Simulation summary

At the PBEsol level, a neutral phosphorus vacancy (V(P)) (site 2 of 4) in orthorhombic Mo4WTaP6 (space group Pmm2) (24-atom supercell, referenced to the pure elements) shows a ΔEf of 3.24 eV. According to PBEsol, the (11-20) surface of Sn3Ge2Si (space group P3m1) (6.4 Å film, hydrogen-capped) has a CBM depth below vacuum of 3.68 eV. At the LDA level, TaNb3N4 (space group P-6m2) shows an average DOS within approximately ±0.4 eV of the Fermi level of 0.116 states/eV per atom. At the PBE+D3(BJ) level, a (010) slab of orthorhombic GeSiC (space group Imm2) (thickness t = 5.1 Å) shows a γ_surf of 1.87 J/m². At the PBE+D3(BJ) level, a sheet of V2O2ClBr (space group Pmm2) (2 layers) shows a total density of states (TDOS) at EF of 0.820 states/eV per atom, a spin polarization P close to the Fermi level of 100 % and a maximum spin magnetic moment on a single atom of 1.914 μB. At the PBE level, a nitrogen substitutional on oxygen (N(O)) (site 2 of 2) in monoclinic W2CaBaO8 (space group C2) (1/16 substitution) shows a lattice parameter along the a axis of 7.767 angstrom, a b-axis lattice constant of 12.27 angstrom, a lattice constant c of 5.480 angstrom, an average nearest-neighbor distance at the doped site of 1.866 angstrom and a volume change per atom of 0.937 %. At the PBEsol level, P substituting for O (next to 1 Ti) in HfTiO4 (space group P21/m) (1 in 32) shows a net spin magnetic moment per cell of 1 μB and a maximum spin magnetic moment on a single atom of 0.126 μB. At the PBEsol level, the (010) surface of MgCd2SeTe2 (space group Cm) (6.7 Å film) shows a CBM depth below vacuum of 3.73 eV. Experiment gives Mg0.5Zn0.5O (alloy, P63mc) a band gap of 4.5 eV (film). According to HSE06@PBE, rhombohedral ordered Mg0.5Zn0.5O (space group R3m) has a theoretical smallest valence-to-conduction band gap at the same k-point of 3.459 eV. At the PBE0@PBE level, the (010) surface of In2AlP2As (space group Cm) (10.3 Å film) shows a theoretical band-gap energy of 2.35 eV. According to PBEsol, a (001) film of NiS (~14 Å thick, outermost S replaced by Se) has a WF of 4.66 eV. According to RPBE, a neutral bismuth vacancy (V(Bi)) (site 1 of 2) in triclinic Bi3AgNa2S6 (space group P-1) (24-atom supercell, referenced to the pure elements) (remark: doubtful: it includes the strain energy of another functional's geometry) has a ΔEf of 2.75 eV. At the LDA level, a (100) slab of MnP-type NiGe (thickness t = 8.0 Å) (remark: doubtful: it includes the strain energy of another functional's geometry) shows a γ_surf of 2.27 J/m². According to PBE, S substituting for As (next to 3 Al and 1 Ga) in CuPt-ordered GaAlAs2 (space group R3m) (1 in 14) has a lattice parameter along the a axis of 4.059 angstrom, a lattice constant c of 20.02 angstrom, an avg. dopant–NN distance (4 neighbors) of 2.501 angstrom and a volume change per atom of 0.106 %. According to PBEsol, a (11-20) slab of rhombohedral ZnCrTe2 (space group R-3m) (thickness t = 3.9 Å) (remark: not the ground state) has an average DOS within approximately ±0.2 eV of the Fermi level of 0.397 states/eV per atom, a spin polarization P close to the Fermi level of 99.97 % and a maximum spin magnetic moment on a single atom of 3.393 μB. According to r2SCAN, trigonal Mg2Au3 (space group P-3m1) has an average DOS within approximately ±0.4 eV of the Fermi level of 0.312 states/eV per atom. At the PBEsol level, an aluminum substitutional on silicon (Al(Si)) in ringwoodite (Mg2SiO4) (1/4 substitution) shows a lattice parameter along the a axis of 8.130 angstrom, an avg. dopant–NN distance (4 neighbors) of 1.793 angstrom and a volume change per atom of 1.984 %. According to SevenNet-l3i5 (machine-learned potential), orthorhombic Ni2Ti2SiGe (space group Pmn2_1) has a mean atomic volume of 13.6 A^3/atom. As measured, the (110) surface of InSb (F-43m) has an electron affinity of 4.59 eV (single crystal, (110) face, photoelectric threshold minus gap). At the LDA level, a (110) slab of zincblende InSb (thickness t = 13.7 Å) shows a CBM depth below vacuum of 4.18 eV. At the HSE06 level, a neutral S interstitial in antifluorite Na2S (space group Fm-3m) (48-atom cell) shows a theoretical largest energy gap near the Fermi level of 3.125 eV and a theoretical occupied-unoccupied gap of 3.125 eV. According to PBEsol, a (100) slab of tetragonal WGeSi (space group I4mm) (thickness t = 6.5 Å) has a γ_surf of 2.60 J/m². According to PBEsol, the (100) surface of LaMnAs (space group P4/nmm) (4.0 Å film) has a WF of 2.85 eV. At the LDA level, the (001) surface of anhydrite (CaSO4) (space group Cmcm) (10.5 Å film) (remark: doubtful: it includes the strain energy of another functional's geometry) shows a γ_surf of 0.49 J/m². According to PBE+D3(BJ), a sheet of SnO (space group Pmn21) (3 layers) has an average distance from each atom to its closest neighbor of 2.153 angstrom, a z_max − z_min of the atomic positions of 14.22 angstrom and an average spacing between adjacent layers of 5.763 angstrom.